[GGA-PBEsol] CdCuSSe in #160, constrained to the CdMnSSe lattice: mean NN distance = 2.604 Å, mean bond length between the Cu site and its 6 nearest neighbours = 2.573 Å
[PET-MAD-S 1.6 (machine-learned potential)] alpha-gallium oxide in #167: cell volume per atom = 10 Å3/atom; vs experimental value: Ga2O3 (C2/m): volume 10.44 Å³/atom (273 K, diffraction)
[r2SCAN meta-GGA] AuCuSnBi in #156, -1% biaxial strain parallel to (11-20): cell volume per atom = 22 Å3/atom
[PBE+D3(BJ)] As2Se3 (arsenic triselenide) in #12, uniaxially strained by -1% along [001] (remark: doubtful: the k-points may have missed a band edge, or a crossing of bands): hole eff. mass (directional harmonic avg.) = 0.228 m0